How well do first-principles methods describe CeIr5 (P6/mmm)?

Lattice constant a. Calculations give 5.261 Å with DFT-r2SCAN. Measurements give 5.282 Å (diffraction).

Lattice constant c. Calculations give 4.337 Å with DFT-r2SCAN. Measurements give 4.328 Å (diffraction).

Volume. Calculations give 17.06 Å³/atom with DFT-PBEsol, 17.72 Å³/atom with MACE-MPA-0 (machine-learned potential), 17.33 Å³/atom with DFT-r2SCAN, 17.66 Å³/atom with DFT-PBE and 17.36 Å³/atom with r²SCAN+SOC. Measurements give 17.43 Å³/atom (diffraction).

Band gap. Calculations give 0.00 eV with r²SCAN+SOC, 0.00 eV with DFT (LDA), 0.00 eV with DFT-r2SCAN, 0.00 eV with LAK, 0.00 eV with WC, 0.00 eV with DFT-PBEsol and 0.00 eV with DFT-PBE. Measurements give 0 eV (a metal, no gap).